Computed values

r2SCAN gives tetragonal K2MgB4N4H20 in I4_1/a an incompressibility of 14 GPa.
TASK gives cubic WFeGe in F-43m a calculated TASK lowest direct band gap minus fundamental band gap of 0.83 eV.
r2SCAN predicts that the tetragonal Fe4NiAu2(001) surface in I4/mmm (slab: large) has a r²SCAN adsorption energy of F of 0.56 eV.
r2SCAN predicts that rhombohedral GdGe26Si26Bi in R3m has a net spin moment of 0.0 μ_B/atom.
HSE06 gives tetragonal strontium copper borate in I-42m a calculated minimum direct band gap of 3.97 eV.
r2SCAN gives Ta2Ge3Si in P3112 a net spin moment of 0.0 μ_B/atom.
r2SCAN+rVV10 gives β-MoSi2 in P6222 a density of 6.36 g/cm³, a signed distance to the hull of all other phases (positive above) of 31 meV per atom and an E_coh of 5.68 eV/atom. Experiment gives it a density of 6.29 g/cm³ (C40, hexagonal, X-ray).
r2SCAN predicts that Na4UO5 in I4/m (face: (0 0 1)) has a contribution of {001} to the surface area of the equilibrium crystal shape (ECS) of 28 %.
r2SCAN predicts that cubic radium oxide in Fm-3m has a density of 8.54 g/cm³, a signed distance to the hull of all other phases (positive above) of -548 meV per atom and an E_coh of 4.68 eV/atom.
r2SCAN predicts that orthorhombic ScNiGa2 in Cmcm has an average volume per atom of 15 Å³/atom. As measured, it has a volume of 15.59 Å³/atom (diffraction).
r2SCAN predicts that tetragonal HfZr3O8 in I-42m has a net spin moment of 0.0 μ_B/atom.
r2SCAN predicts that orthorhombic YZrNbO6 in Pban has a formation enthalpy of -3.5 eV/atom.
HSE06 gives BaSi2S5 in I-42d a calculated minimum direct band gap of 3.93 eV and a calculated E_gap with SO coupling of 3.91 eV.
r2SCAN+rVV10 gives monoclinic LaGeSe3 in P2_1/c a density of 5.60 g/cm³, a signed distance to the hull of all other phases (positive above) of 1 meV per atom and an E_coh of 4.61 eV/atom.
r2SCAN+rVV10 gives the (01-13) surface of Sr2CdS3 in P-3m1 a surface energy per unit area of 0.6 J/m2.
r2SCAN+rVV10 gives rhombohedral HgAsP in R3m an average volume per atom of 25 Å³/atom.
r2SCAN predicts that tetragonal CaPd4Al in I4/mmm has a formation enthalpy of -0.7 eV/atom.
r2SCAN gives monoclinic Sr16UTa6TcO24N8 in P2 an average volume per atom of 15 Å³/atom.
r2SCAN predicts that the hexagonal SrCu2Si(10-12) surface in P6_3/mmc has a surface energy per unit area of 1.1 J/m2.
r2SCAN predicts that NaHoTi2O6 in Pm (no spin) has an average volume per atom of 11 Å³/atom.
r2SCAN predicts that the orthorhombic Ti3TaN2(100) surface in Cmcm has a workfunction of 3.6 eV.
r2SCAN predicts that orthorhombic LaTi3VN5 in Pmmn (spin polarization neglected) has a formation enthalpy of -1.7 eV/atom.
r2SCAN+rVV10 gives orthorhombic Ni3SnBi in Pnma an average volume per atom of 16 Å³/atom.
r2SCAN predicts that the (010) surface of Pb3Pt2Sn3O16 in P2 (remark: may be polar) has a surface energy per unit area of 1.1 J/m2.